Computed values

| formula | symmetry | case | method | remark | result | experimental value |
|---|---|---|---|---|---|---|
| TaZrC2 | I41/amd | - | DFT-r2SCAN | - | volume 12.0 Å³/atom | - |
| AlB2N2P | P3m1 | -3% biaxial strain in the (0001) plane | DFT-PBE | - | calculated band gap 0.00 eV | - |
| Nb₂ZrTiN₄ | P4mm | fixed Hf₂ZrTiN₄ cell | DFT-r2SCAN | - | density of states within about 0.2 eV of the Fermi level 0.434 states/eV per atom | - |
| BeZnS2 | P-4m2 | - | RPBE | - | formation energy -0.85 eV/atom | - |
| CuRu3 | P-6m2 | - | DFT-PBEsol | without LO-TO splitting | highest zone-center phonon frequency 285 cm-1 | - |
| TaN | P-62m | at 3 GPa | DFT-PBEsol | - | volume 11.1 Å³/atom | TaN (P-62m) at ambient pressure: volume 11.34 Å³/atom (diffraction) |
| cubic BaCl2 | Fm-3m | - | revPBE+D3 | - | shear modulus (Hill average) 10.78 GPa; Young's modulus (Hill average) 28.62 GPa; elastic constant C11 48.89 GPa; elastic constant C12 16.98 GPa; elastic constant C44 8.25 GPa | - |
| Au₂AgSn | P-6m2 | - | vdW-DF-cx | - | volume 21.3 Å³/atom | - |